Computed values

compound  symmetry  system  theory  remark  result  experimental value
tetragonal Rh-Co-Pt-Al compound RhCo$_{2}$Pt$_{2}$Al$_{5}$  P4/mmm  -  GGA-PBEsol  without LO-TO splitting  maximum zone-center phonon frequency (no LO-TO splitting) 404 cm⁻¹  -
tetragonal Fe-Sn compound Fe$_{7}$Sn  I4/mmm  -2% uniaxial strain along [001]  r2SCAN meta-GGA  -  density of states within about 0.2 eV of the Fermi energy 0.494 states/eV per atom; spin polarization ratio near the Fermi energy -30.46 %; maximum local spin moment 2.687 Bohr magnetons  -
triclinic C$_{32}$H$_{22}$CuN$_{8}$O$_{4}$S$_{4}$  P1  at 2 GPa  HSE06+D3(BJ)  doubtful: the cell isn't fully relaxed  volume 10.0 Å³ per atom  C32H22CuN8O4S4 (P1) at ambient pressure: volume = 11.68 Å³/atom (293 K, diffraction)
tetragonal CaSi$_{4}$O$_{4}$  I4$_{1}$/amd  -  B1WC  -  theoretical E$_{g}$^dir 1.786 eV  -
LiMgPt3Si  R3m  -  v2-sregTM  -  density of states within about 0.2 eV of the Fermi energy 0.318 states/eV per atom  -
Cd3HfRh8  P3m1  -  r2SCAN meta-GGA  -  volume 16.1 Å³ per atom  -
orthorhombic Si$_{4}$CN$_{3}$  Cmmm  -  PET-MAD-S 1.6 (machine-learned potential)  -  lowest zone-center optical phonon frequency (negative if imaginary) -415.6 cm⁻¹  -
trigonal Ti$_{3}$PdPt$_{2}$Si$_{3}$ (titanium palladium platinum silicide)  P3m1  -  GGA-PBEsol  doubtful: the average over energy may be far from the value at the Fermi level itself, and can even change the other way  density of states within about 0.2 eV of the Fermi energy 0.637 states/eV per atom  -